Computed values

Q: What does r2SCAN+D3(BJ) give for Pt5Se6Te4 (P3m1)?
A: The cell volume per atom is 22 Å³ per atom.

Q: What does DFT (PBEsol) give for SnCdAg₂STe₃ (Cm, monoclinic)?
A: The cell volume per atom is 30 Å³ per atom.

Q: What does BEEF-vdW give for ordered Cd₀.₈Hg₀.₂Te (R3m, rhombohedral)?
A: The cell volume per atom is 37 Å³ per atom.

Task: estimate the DFT (PBEsol) result for LaSbO4 (C2/c).
Answer: cell volume per atom 14 Å³ per atom

Q: What does DFT (PBEsol) give for NiMg₂Si (P6₃/mmc, hexagonal)?
A: The cell volume per atom is 15 Å³ per atom.

Task: estimate the DFT (PBEsol) result for RuAsP (Pmn21) (+2% biaxial strain in the (001) plane).
Answer: cell volume per atom 16 Å³ per atom

Q: What does r2SCAN meta-GGA give for Al₂GaN₃ (I4̄m2, tetragonal) (pressure: 3 GPa)?
A: The cell volume per atom is 11 Å³ per atom.

Q: What does DFT (PBEsol) give for InGaP2 (P-4m2) (2 + 2 superlattice)?
A: The cell volume per atom is 23 Å³ per atom.

Q: What does DFT (PBEsol) give for Ag₂Si (R3̄m, rhombohedral)?
A: The cell volume per atom is 17 Å³ per atom.

Q: What does r2SCAN meta-GGA give for ordered In₀.₅Ga₀.₂₅Al₀.₂₅Sb (I4̄2m, tetragonal)?
A: The cell volume per atom is 32 Å³ per atom.

Task: estimate the SevenNet-l3i5 (machine-learned potential) result for ordered Zn₀.₇₅Cd₀.₂₅Te (Amm2, orthorhombic).
Answer: cell volume per atom 33 Å³ per atom

Task: estimate the r2SCAN meta-GGA result for RhAl (P4/mmm).
Answer: cell volume per atom 13 Å³ per atom

Q: What does SevenNet-0 (machine-learned potential) give for ZnS (P63mc) (at 2.5 GPa)?
A: The cell volume per atom is 20 Å³ per atom.
When ZnS (4-layer polytype, P63mc) at ambient pressure is measured, the volume is 19.81 Å³/atom (diffraction).

Q: What does optB86b-vdW give for Pb2SnSSe2 (P-3m1) (+1% biaxial strain in the (10-10) plane)?
A: The cell volume per atom is 28 Å³ per atom.

Task: estimate the HSE06 hybrid DFT result for Al₂LuY (P4/mmm, tetragonal).
Answer: cell volume per atom 23 Å³ per atom

Q: What does MACE-MPA-0 (machine-learned potential) give for SnPb₂SrO (P4/mmm, tetragonal)?
A: The cell volume per atom is 26 Å³ per atom.

Q: What does HSE06 hybrid DFT give for Cr₄MoSc (F4̄3m, cubic)?
A: The cell volume per atom is 13 Å³ per atom.

Task: estimate the PET-MAD-S 1.6 (machine-learned potential) result for CaYAgGa (F-43m).
Answer: cell volume per atom 24 Å³ per atom

Q: What does r2SCAN meta-GGA give for WAlYSe₆ (P312, trigonal)?
A: The cell volume per atom is 25 Å³ per atom.

Task: estimate the PET-OMat-S+D3(BJ) (machine-learned potential) result for ordered In₀.₁₂₅Al₀.₈₇₅As₀.₆₂₅P₀.₃₇₅ (R3m, rhombohedral).
Answer: cell volume per atom 22 Å³ per atom

Task: estimate the r2SCAN+D3(BJ) result for Sc2O3 (R-3).
Answer: cell volume per atom 12 Å³ per atom
Experiment gives Sc2O3 (Ia-3) a volume of 11.89 Å³/atom (296 K, diffraction).

Task: estimate the DFT (PBEsol) result for GaHg₂CuTe₃S (Cm, monoclinic) (+3.6% equibiaxial strain in (001)).
Answer: cell volume per atom 29 Å³ per atom

Task: estimate the HISS result for AlPt (Pmma).
Answer: cell volume per atom 14 Å³ per atom

Q: What does DFT (PBEsol) give for PbCaC₄N₄S₄ (C2, monoclinic)?
A: The cell volume per atom is 18 Å³ per atom.

Q: What does PET-MAD-S 1.6 (machine-learned potential) give for ordered LiHgP₀.₅Sb₀.₅ (R3m, rhombohedral) (ε_[11̄00] = -1.5%, uniaxial)?
A: The cell volume per atom is 22 Å³ per atom.

Task: estimate the r2SCAN+rVV10 result for PtRbCsH₂ (R3m, rhombohedral).
Answer: cell volume per atom 30 Å³ per atom

Task: estimate the MACE-MPA-0 (machine-learned potential) result for InGaN2 (Cm).
Answer: cell volume per atom 14 Å³ per atom

Q: What does r2SCAN meta-GGA give for GaNi₂Y (R3̄m, rhombohedral)?
A: The cell volume per atom is 17 Å³ per atom.

Q: What does r2SCAN meta-GGA give for Pt₅Ir (C2/m, monoclinic)?
A: The cell volume per atom is 15 Å³ per atom.

Q: What does SOGGA11 give for M'-yttrium tantalate (remark: doubtful: this method may have relaxed the cell to another structure than the given one)?
A: The cell volume per atom is 13 Å³ per atom.
In experiments on it, the volume is 12.25 Å³/atom (diffraction).

Q: What does HSE06 hybrid DFT give for Ca₆S₅Te (C2/m, monoclinic)?
A: The cell volume per atom is 25 Å³ per atom.

Q: What does SevenNet-l3i5 (machine-learned potential) give for CdRbKFCl₃ (Imm2, orthorhombic)?
A: The cell volume per atom is 28 Å³ per atom.